DFT results

BiSbSeTe₂ (R3m, No. 160), arsenic atom occupying a selenium lattice site, 25% As; LDA; computed widest gap near the Fermi level: 0.203 eV; computed gap between filled and empty levels: 0.000 eV
Ca₂AsCl (P3m1, No. 156), neutral chlorine vacancy, under +1.5% of biaxial strain in the (0001) plane (on the ordered crystal's own axes), 36-atom cell; HSEsol (remark: doubtful); computed widest gap near the Fermi level: 0.877 eV; net spin moment of the cell: 1 μB
GeHfO4 (P63mc), neutral Ge-on-Hf antisite, 36-atom cell; HSE06@PBE; computed widest gap near the Fermi level: 5.877 eV; computed gap between filled and empty levels: 5.877 eV
B₂NP (R3m, No. 160), neutral boron vacancy (next to 1 N), 28-atom cell; GGA-PBE; computed widest gap near the Fermi level: 0.624 eV; computed gap between filled and empty levels: 0.000 eV
YAgO₂ (P6₃/mmc, No. 194), under +1.2% of biaxial strain in the (0001) plane (on the ordered crystal's own axes); HSE06@PBE; computed widest gap near the Fermi level: 3.811 eV; computed gap between filled and empty levels: 3.811 eV
ordered Mg₀.₂₅Zn₀.₇₅O (P3m1, No. 156); HSEsol; computed widest gap near the Fermi level: 2.669 eV; computed gap between filled and empty levels: 2.669 eV; vs experimental value: Mg0.25Zn0.75O (alloy, P63mc): band gap = 3.83 eV (film, optical absorption)
Cd₂HgS₂Se (P3m1, No. 156); HSE; computed widest gap near the Fermi level: 1.055 eV; computed gap between filled and empty levels: 1.055 eV
Al₂O₃ (R3m, No. 160), neutral aluminum vacancy (5-fold site), 35-atom cell; r²SCAN; computed widest gap near the Fermi level: 4.231 eV; computed gap between filled and empty levels: 0.000 eV; vs experimental value: undoped Al2O3 (α (corundum), R-3c): band gap = 9.0 eV (approximate value)
ordered GeS₀.₅Se₁.₅ (C2, No. 5), neutral selenium interstitial, 48-atom cell; GGA-PBE; computed widest gap near the Fermi level: 1.637 eV; computed gap between filled and empty levels: 1.637 eV
AgBiMo₂O₈ (I4̄, No. 82), tungsten atom occupying a molybdenum lattice site (site 1 of 2), 1 in 4; HSE03; computed widest gap near the Fermi level: 3.078 eV; computed gap between filled and empty levels: 3.078 eV
ordered Mg₀.₃₇₅Zn₀.₆₂₅S₀.₅Se₀.₅ (Pm, No. 6); HSE06@PBE; computed widest gap near the Fermi level: 2.938 eV; computed gap between filled and empty levels: 2.938 eV
ScBiSb₂Se₃Te₃, tin atom occupying an antimony lattice site (next to 2 Se and 4 Te) in a sheet, 1 in 4; vdW-DF-cx; computed widest gap near the Fermi level: 0.751 eV; computed gap between filled and empty levels: 0.000 eV
Hg₂GeO₄ (Fddd, No. 70), neutral oxygen interstitial, 28-atom cell; PBE0@PBE; computed widest gap near the Fermi level: 2.869 eV; computed gap between filled and empty levels: 2.869 eV
ordered Cd₀.₅Hg₀.₅S₀.₅Te₀.₅ (Pmm2, No. 25), under +2% of biaxial strain in the (001) plane ({001} on the underlying tetragonal axes); r²SCAN; computed widest gap near the Fermi level: 0.215 eV; computed gap between filled and empty levels: 0.215 eV
La₃YO₆ (Cm, No. 8), nitrogen atom occupying an oxygen lattice site (site 5 of 6), 8.33% N; HSE06@PBE; computed widest gap near the Fermi level: 3.311 eV; computed gap between filled and empty levels: 1.593 eV; net spin moment of the cell: 1 μB; largest spin moment on one atom: 0.238 μB
ordered Sn₀.₂₅Ge₀.₂₅Si₀.₅O₂ (Cmm2, No. 35), neutral oxygen vacancy (next to 1 Ge and 2 Si), 24-atom cell; GGA-PBE; computed widest gap near the Fermi level: 1.959 eV; computed gap between filled and empty levels: 1.959 eV
Cd2HgS3 (P3m1); PBE0@PBE; computed widest gap near the Fermi level: 1.962 eV; computed gap between filled and empty levels: 1.962 eV
HfSiO₄ (F4̄3m, No. 216), indium atom occupying a silicon lattice site, 1 in 4; HSE; computed widest gap near the Fermi level: 5.556 eV; computed gap between filled and empty levels: 0.000 eV; net spin moment of the cell: 1 μB; largest spin moment on one atom: 0.102 μB; vs experimental value: undoped HfSiO4 (amorphous): band gap = 6.0 eV
Mg3CdF8 (Pmmm), neutral Mg vacancy (site 3 of 3), 36-atom cell; GGA-PBEsol; computed widest gap near the Fermi level: 4.831 eV; computed gap between filled and empty levels: 0.000 eV
WSeS (P-6m2), V substituting for W (next to 3 S and 3 Se), 8.33% V; LDA; computed widest gap near the Fermi level: 0.391 eV; computed gap between filled and empty levels: 0.000 eV; vs experimental value: WSeS (P3m1): optical gap = 1.89 eV (film, 1 layer, 4 K, reflectance contrast and photoluminescence)
SiC (P3m1), B substituting for C (site 1 of 5), 1 in 20; GGA-PBE; computed widest gap near the Fermi level: 1.042 eV; computed gap between filled and empty levels: 0.000 eV; vs experimental value: undoped SiC (hexagonal, c = 1.5117 nm, P63mc): band gap = 2.86 eV (300 K)
W2Mo2SeS7 (Cm); GGA-PBE; computed widest gap near the Fermi level: 0.781 eV; computed gap between filled and empty levels: 0.781 eV
AgP2 (P21/c), neutral Ag interstitial, 24-atom cell; PBE+D3 (remark: doubtful); computed widest gap near the Fermi level: 0.504 eV
MgSiO₃ (C2/m, No. 12), neutral interstitial fluorine atom, 30-atom cell; GGA-PBE (remark: doubtful); computed widest gap near the Fermi level: 2.236 eV; vs experimental value: undoped MgSiO3 (enstatite, Pbca): band gap = 8.8 eV (300 K, normal-incidence specular reflectance)
RbNa₂BO₃ (Pmmn, No. 59), hydrogen atom occupying an oxygen lattice site (5-fold site), 16.7% H; optB88-vdW (remark: doubtful); computed widest gap near the Fermi level: 1.558 eV
Sc3In2N5 (R-3m), neutral In vacancy, 30-atom cell; GGA-PBE; computed widest gap near the Fermi level: 1.611 eV; computed gap between filled and empty levels: 0.000 eV
H₄MnO₂Cl₂ (C2/m, No. 12), bromine atom occupying a chlorine lattice site, 1 in 8; HSE (remark: not the ground state); computed widest gap near the Fermi level: 4.965 eV; computed gap between filled and empty levels: 4.965 eV; net spin moment of the cell: 20 μB; largest spin moment on one atom: 4.594 μB
SnC (P6₃mc, No. 186); GGA-PBEsol; computed widest gap near the Fermi level: 0.817 eV; computed gap between filled and empty levels: 0.817 eV
ordered Hf₀.₇₅Zr₀.₂₅S₂ (C2/m, No. 12), neutral hafnium vacancy (site 2 of 2), 24-atom cell; PBE+D3(BJ) (remark: doubtful: the moment doesn't fit the electron count, so bands are partly filled on this k-mesh); computed widest gap near the Fermi level: 0.329 eV; computed gap between filled and empty levels: 0.000 eV
CuAu-ordered GaP₀.₅As₀.₅; HSE06@PBE; computed widest gap near the Fermi level: 1.873 eV; computed gap between filled and empty levels: 1.873 eV; vs experimental value: GaP0.5As0.5 (alloy, F-43m): band gap = 2.0 eV (300 K)
PbSi₅C₆ (Pm, No. 6); r²SCAN; computed widest gap near the Fermi level: 0.973 eV; computed gap between filled and empty levels: 0.973 eV
ordered W₀.₅Mo₀.₅SeTe (P3m1, No. 156); HSE; computed widest gap near the Fermi level: 1.149 eV; computed gap between filled and empty levels: 1.149 eV